crystal; symmetry; case; method; volume [Å³ per atom]; measured
BaRuTe; P6̄m2; -; PBEsol; 28.0; -
Ba3V2O8; R-3m; -0.5% biaxial strain in the (0001) plane; PET-OMat-S (machine-learned potential); 16.6; unstrained Ba3V2O8 (R-3m): volume 15.79 Å³/atom (diffraction)
ScRhIn₅; P4/mmm; -; r2SCAN; 21.8; -
KRb2P; Fm-3m; -; PBEsol; 33.9; -
Sn₃BiSbSe₆; P312; -; PBEsol; 28.3; -
L12 Pt₃Pb; Pm3̄m; -; LAK; 18.4; volume 16.71 Å³/atom (diffraction)
IrAl₅; Pmmm; -; r2SCAN; 14.9; -
cristobalite-type GeO₂; P4₁2₁2; -; AM05; 15.6; GeO2 (P42/mnm): volume 9.22 Å³/atom (diffraction)
WMo₂VC₄; Pmm2; -; PBEsol; 9.9; -
ordered SrSe₀.₈Te₀.₂; Immm; under uniaxial strain of +1.2% in the [001] direction; r2SCAN; 32.4; -
ordered In₀.₂Al₀.₈P; Imm2; -; GFN1-xTB (tight binding); 22.4; -
ScZrCu₂Ga₂; P6̄m2; -; BEEF-vdW; 17.0; -
ordered Cd₀.₂₅Mg₀.₇₅S₀.₇₅Se₀.₂₅; R3m; -; PET-OMat-S (machine-learned potential); 24.8; -
Zn₂CuAl; Cmmm; -; PET-OMat-S (machine-learned potential); 14.4; -
ordered CdSe₀.₇₅Te₀.₂₅; Pm; -; PET-OMat-S+D3(BJ) (machine-learned potential); 30.1; -
GaN; P6₃/mmc; -; LDA; 9.5; GaN (P63mc): volume 11.52 Å³/atom (diffraction)